First-principles data

NaBO2 (space group P21/c) by SevenNet-l3i5 (machine-learned potential) => lowest optical phonon at the zone centre (negative if imaginary) 25.64 cm⁻¹
CrB (space group Cmcm), +1% uniaxial strain along [010] by DFT-PBEsol (remark: without LO-TO splitting) => highest zone-center phonon 841 cm-1
La12Ni6Cd (space group Im-3) by DFT-PBE => formation energy -0.28 eV/atom
vacancy-ordered double perovskite Rb2SeBr6 by DFT-PBE => lattice constant a 10.86 Å, density 3.787 g/cm³, mean distance to the nearest neighbour 2.880 Å
Ti2Ni2AlP (space group R3m) by DFT (r2SCAN) => volume 14.4 Å³/atom
InB5N4P2 (space group P3m1) by r2SCAN+D3(BJ) => density of states within about 0.4 eV of the Fermi level 0.239 states/eV per atom
Hf3NiSi4 (space group Pm) by DFT-PBEsol => density of states within about 0.2 eV of the Fermi level 0.456 states/eV per atom
BiRuO3 (space group R3c), +6.75% shear strain between [0001] and [1-100] by DFT-PBEsol => density of states within about 0.2 eV of the Fermi level 0.636 states/eV per atom, energy relative to the unstrained cell 14.80 meV/atom, shear stress 5.940 GPa
barium monosilicide (BaSi) (space group Cmcm) by DFT-PBE (remark: without LO-TO splitting) => highest zone-center phonon 319 cm-1
WTaIrPt (space group Pmm2), at 4 GPa by DFT-PBE => volume 15.6 Å³/atom
CeAgSb2 (space group P4/nmm) by DFT-PBEsol => volume 24.1 Å³/atom [measured: volume = 25.53 Å³/atom (diffraction)]
Pt2SSe3 (space group Cm) by PBE+D3(BJ) => shortest distance from S to its first shell of neighbours 2.418 Å, longest distance from S to its first shell of neighbours 2.435 Å
NbWHf2O8 (space group Pm), on the lattice of NbWTi2O8 by DFT-PBEsol => mean distance to the nearest neighbour 1.971 Å, mean distance from the Hf site to its 6 nearest neighbours 2.012 Å
GaAlO3 (space group R3m) by PBE+D3 => calculated smallest direct gap 2.735 eV [measured: GaAlO3 (alloy, R-3c): band gap = 6.45 eV (film, XPS energy-loss onset)]
wurtzite GaP (space group P63mc) by PET-MAD-S 1.6+D3(BJ) (machine-learned potential) => volume 19.9 Å³/atom [measured: GaP (F-43m): volume = 20.24 Å³/atom (diffraction)]
Sc5TiN6 (space group P-3m1) by AM05 => density of states within about 0.4 eV of the Fermi level 0.140 states/eV per atom